{"formula": "CdSbS2Br", "sg": "C2/m", "case": "Se substituting for Br, 25% Se", "xc": "r2SCAN", "lattice constant a [Å]": 12.96, "lattice constant b [Å]": 3.941, "lattice constant c [Å]": 9.874, "mean distance from the doped site to its 2 nearest neighbours [Å]": 2.703, "change in volume per atom [%]": -0.226}
{"formula": "La₄Ti₃O₁₂", "sg": "R-3, #148", "case": "neutral La vacancy (V_La) (6-fold site), 38-atom supercell, elemental reference states", "xc": "PBE", "formation energy [eV]": 12.23}
{"formula": "CaN₂ (calcium diazenide)", "sg": "I4/mmm, #139", "xc": "PBE+D3", "volume [Å³ per atom]": 12.8}
{"formula": "wurtzite ZnTe", "sg": "P63mc", "case": "(10-10) surface, 11.1 Å film", "xc": "PBEsol", "ionization energy [eV]": 5.16, "experimental value": "ZnTe (cubic): ionisation energy 5.76 eV (298 K, photoelectric threshold)"}
{"formula": "Zr₃CN", "sg": "R32, #155", "xc": "PBE", "density of states within about 0.4 eV of the Fermi level [states/eV per atom]": 0.608}
{"formula": "Mg₂HgZn₂Te₅(11-20) slab", "sg": "R3m, #160", "case": "t_film = 9.1 Å", "xc": "RPBE", "ionization energy [eV]": 5.36}
{"formula": "Cu₃SbSe₄(100) slab", "sg": "I-42m, #121", "case": "t_film = 5.6 Å", "xc": "r2SCAN", "calculated band gap [eV]": 0.00, "experimental value": "Cu3SbSe4 (I-42m): band gap 0.29 eV (roughly, a direct gap, at room temperature, by diffuse reflectance, on a polycrystal)"}
{"formula": "In3AlP2Sb2", "sg": "R3m", "case": "neutral In vacancy (next to 1 P and 3 Sb), 32-atom cell, from the pure elements", "xc": "PBEsol", "remark": "doubtful", "formation energy [eV]": 1.15}
{"formula": "kagome iron germanide(10-10) slab", "case": "t_film = 7.1 Å", "xc": "PET-OMat-S (machine-learned potential)", "surface energy [J/m²]": 1.26}
{"formula": "K₂S (potassium sulfide)", "sg": "Fm-3m, #225", "case": "(111) slab, t_film = 17.2 Å", "xc": "PW91", "remark": "doubtful: it includes the strain energy of another functional's geometry", "surface energy [J/m²]": 0.17}
{"formula": "Sr₆AlInN₆", "sg": "P-6, #174", "xc": "PW91", "energy of mixing from Sr3AlN3 and Sr3InN3 in the P63/m structure [meV/atom]": 6.082}
{"formula": "SiSn", "sg": "R3m, #160", "xc": "PBE", "lattice constant a [Å]": 4.249, "lattice constant c [Å]": 53.25}